Calculated properties

AsClS (P2₁/c) / hybrid DFT (HSE06) / theoretical bandgap: 2.97 eV
NaNp₅S₈ (I4̄) / hybrid DFT (HSE06) / theoretical bandgap: 1.92 eV
O₂Pt (R3̄m) / hybrid DFT (HSE06) / theoretical bandgap: 3.13 eV; vs observed: O2Pt (P-3m1): band gap = 1.3 eV (film, optical)
C₃H₈ClNO₄ (P2₁/c) / hybrid DFT (HSE06) / theoretical bandgap: 8.17 eV
B₁₂CaLa (Fm3̄m) / DFT (r2SCAN) / theoretical bandgap: 0.00 eV
CoNi₂Sb (P4/mmm) / hybrid DFT (HSE06) / theoretical bandgap: 0.00 eV
Ge₄In₂Sr₃ (C2/m) / DFT (r2SCAN) / theoretical bandgap: 0.00 eV
NiSbTe (Pmn2₁) / hybrid DFT (HSE06) / theoretical bandgap: 0.00 eV
KMoO₆Te (P3̄1c) / hybrid DFT (HSE06) / theoretical bandgap: 1.80 eV
Cr₂Cs₃I₉ (P6₃/mmc) / hybrid DFT (HSE06) / theoretical bandgap: 1.78 eV
Ca₅In (C2/m) / DFT (r2SCAN) / theoretical bandgap: 0.00 eV
Ba₅GeSb₂ (Pnma) / hybrid DFT (HSE06) / theoretical bandgap: 0.88 eV